Computed values

GGA-PBE gives a freestanding sheet of CrOCl (chromium(III) oxychloride) an ionization potential of 5.47 eV.

GGA-PBE gives B2 LiHg (uniaxially strained by -0.75% along [110]) a calculated Eg of 0.00 eV.

r2SCAN+D4 predicts that InBAs2 [R3m] has an average volume per atom of 20.5 A^3/atom.

GGA-PBEsol predicts that LiCuIBr [P3m1] has an elastic stiffness constant C33 of 38.26 GPa and an elastic stiffness constant C44 of 6.10 GPa.

GGA-PBEsol predicts that cubic Sc3BSn [No. 221] (remark: without LO-TO splitting) has a top zone-centre optical mode of 488 cm^-1.

GGA-PBEsol predicts that tetragonal PtNi6Al [No. 123] has an average volume per atom of 11.3 A^3/atom.

BLYP gives hexagonal HgBiO2 [No. 194] a calculated Eg of 0.00 eV.

LAK gives monoclinic H12CrN4Cl2I [No. 12] a harmonic mean of the directional hole effective masses of 3.383 m0 and a highest spin moment of any atom of 2.931 μB.

GLLB-SC gives monoclinic Al7Ga2P3As6 [No. 8] (uniaxially strained by -3% along [100]) a calculated minimum direct band gap of 2.562 eV.

AM05 gives cubic GaAlO3 [No. 221] a near-Fermi-level density of states (DOS, window half-width ≈ 0.2 eV) of 0.419 states/eV per atom.

GGA-PBE gives a sheet of Bi2Te3 (-1% biaxial strain in its plane) an ionization potential of 5.39 eV.

GGA-PBEsol predicts that orthorhombic Nb2Se5 [No. 65] (remark: doubtful: it includes the strain energy of another functional's geometry) has a ΔEf of -0.35 eV atom⁻¹.

GGA-PBE gives trigonal InAl2P3 [No. 156] (uniaxially strained by -1% along [1-100]) an average Poisson strain of 0.257 %.

PBE+D3 gives orthorhombic In4B4As3Bi5 [No. 25] an average volume per atom of 25.8 A^3/atom.

GGA-PBE gives CaSrTi2O6 [Amm2] an average volume per atom of 12.2 A^3/atom.

LDA gives PbFeO2 [P4/mmm] a magnetization M of 0.97 Bohr magnetons per atom.

r2SCAN+rVV10 gives AlGaNAs [Pm] a near-Fermi-level density of states (DOS, window half-width ≈ 0.4 eV) of 0.075 states/eV per atom.

LDA predicts that Sn2PtS5Se [P3m1] (+1% uniaxial strain along [0001]) (remark: doubtful: it includes the strain energy of another functional's geometry) has a ΔE vs. the undeformed cell of 0.760 meV per atom.

GGA-PBE predicts that monoclinic HfSi2O6 [No. 5] has a mass per unit volume of 3.766 g/cm^3, an average nearest-neighbor distance of 1.666 Å, a unit-cell parameter a of 9.901 Å, a lattice constant b of 5.012 Å, a lattice constant c of 5.879 Å and a conventional unit-cell parameter β of 91.81 degrees.

r2SCAN+D4 gives Zn6Bi3As [R-3m] a calculated Eg of 0.00 eV.

GGA-PBE gives trigonal ScCu2InO4 [No. 164] (remark: doubtful) a harmonic mean of the directional hole effective masses of 2.555 m0.

MEAM (force field) gives tetragonal Fe (iron) [No. 139] (-1.5% (001) biaxial strain) an average volume per atom of 11.6 A^3/atom. Experiment gives unstrained Fe (Im-3m) a volume of 11.84 Å³/atom (diffraction).

GGA-PBEsol predicts that tetragonal KLaSn2O6 [No. 121] (-1.5% (001) biaxial strain) has a harmonic mean of the directional hole effective masses of 1.372 m0, a ΔE vs. the undeformed cell of 5.575 meV per atom and an avg. in-plane stress (+ = tension) of -4.310 GPa.

rev-vdW-DF2 predicts that hexagonal boron nitride ((0001)-plane biaxial strain: +1.5%, cell clamped out of plane) has a ΔE vs. the undeformed cell of 12.81 meV per atom and an avg. in-plane stress (+ = tension) of 15.10 GPa.

GW (G₀W₀@PBEsol) predicts that hexagonal ZnLa2P2Te [No. 187] has a calculated Eg of 1.90 eV.

GGA-PBE predicts that monoclinic Hf2ZrSiO8 [No. 3] has a mass per unit volume of 6.510 g/cm^3, an average nearest-neighbor distance of 1.927 Å, a unit-cell parameter a of 5.487 Å, a lattice constant b of 5.515 Å, a lattice constant c of 5.775 Å and a conventional unit-cell parameter β of 118.1 degrees.

GGA-PBEsol gives tetragonal VO2F (vanadium dioxyfluoride) [No. 123] a near-Fermi-level density of states (DOS, window half-width ≈ 0.2 eV) of 0.297 states/eV per atom and a mean Fermi velocity ⟨vF⟩ of 3.038 10⁵ m/s.

GGA-PBE predicts that trigonal ordered In0.5Al0.5Hf0.5Zr1.5N [No. 156] has a DOS at EF of 0.366 states/eV per atom.

r²SCAN gives orthorhombic ordered Ga0.2Al0.8P [No. 44] (uniaxially strained by +1% along [010]) a maximum first-shell bond length around gallium of 2.376 Å.

SevenNet-0 (machine-learned potential) gives monoclinic ordered Si0.25Sn0.25Ge0.5O2 [No. 10] a bulk modulus B of 221 GPa.

AM05 predicts that trigonal HfSnPtSe6 [No. 156] (remark: doubtful: it includes the strain energy of another functional's geometry) has a ΔEf of -0.67 eV atom⁻¹.

GGA-PBE gives R8 Ge [R-3] (+2% biaxial strain in the (0001) plane) a strain perpendicular to the (0001) plane of -1.173 %.